Simulation summary

1. vacancy-ordered double perovskite thallium zirconium chloride in Fm-3m: HSE06 computed least direct gap 4.69 eV
2. magnesium orthosilicate (Mg2SiO4) in I4/mmm: HSE06 computed least direct gap 6.29 eV, density 3.69 g/cm³, energy above competing phases 383 meV/atom [lab value: Mg2SiO4 (forsterite, Pnma): band gap = 7.8 eV, density = 3.21 g/cm³ (given as specific gravity)]
3. thorium nitride iodide (ThNI) in P4/nmm: HSE06 computed least direct gap 3.87 eV, density 7.57 g/cm³, energy above competing phases -367 meV/atom
4. chalcopyrite copper indium sulfide: HSE06 computed least direct gap 1.29 eV, density 4.67 g/cm³, energy above competing phases -80 meV/atom [lab value: band gap = 1.53 eV (chalcopyrite, single crystal, 300 K, spectroscopic ellipsometry), density = 4.75 g/cm³ (chalcopyrite)]
5. Na2GeO3 in Cmc21: HSE06 computed least direct gap 5.14 eV
6. CsBiMgSe3 in Cmcm: HSE06 computed least direct gap 1.67 eV
7. hafnium disulfide (HfS2) in I4/m: r2SCAN computed least direct gap 1.66 eV
8. Ra2AcTaO6 in R-3: r2SCAN computed least direct gap 4.24 eV